{"formula": "hexagonal LuMnO3", "sg": "P6_3cm", "xc": "BLYP", "orientation-averaged shear modulus G [GPa]": 74.1, "polycrystalline Young's modulus E [GPa]": 191, "aggregate Poisson's ratio": 0.289, "C11 [GPa]": 212, "C12 [GPa]": 97.2, "C13 [GPa]": 115}
{"formula": "Na2Mg(CO3)2", "sg": "R-3", "xc": "LAK", "V/N [Å^3/atom]": 10.2, "lab value": "volume 10.52 Å³/atom (diffraction)"}
{"formula": "KSi2P3", "sg": "C2/c", "xc": "MS2", "V/N [Å^3/atom]": 22.5, "lab value": "volume 22.44 Å³/atom (296 K, diffraction)"}
{"formula": "HfAu", "sg": "P4/nmm", "xc": "PBEsol", "ΔEf [eV per atom]": -0.58}
{"formula": "Ni2B", "sg": "I4/mcm", "xc": "BEEF-vdW", "lattice parameter along the a axis [Å]": 4.996, "c-axis length [Å]": 4.289, "lab value": "a = 4.99 Å"}
{"formula": "Cs3Bi2I6Cl3", "sg": "P-3m1", "xc": "r2SCAN0", "ΔEf [eV per atom]": -1.33}
{"formula": "Cu4O3", "sg": "I4_1/amd", "xc": "revPBE+D3", "V/N [Å^3/atom]": 11.9, "lab value": "volume 12.09 Å³/atom (diffraction)"}
{"formula": "cubic GeTe", "sg": "Fm-3m", "xc": "HSEsol", "calculated bandgap energy [eV]": 0.32, "lab value": "GeTe (amorphous): optical gap 0.52 eV (298 K, photon energy where absorption coefficient is 100 cm-1)"}